B2 cesium hydride | HSE06 | mass density: 3.952 g/cm^3 | average nearest-neighbor distance: 3.319 Å | a-axis length: 3.832 Å | mean distance d_avg of the 8 nearest atoms from the Cs site: 3.319 Å; vs experimental value: a = 3.82 Å (powder, 100 K); CsH (cubic, Fm-3m): density 3.41 g/cm³
NbAl [P2_1/m] | SCAN+rVV10 | cell volume per atom: 16.5 Å3/atom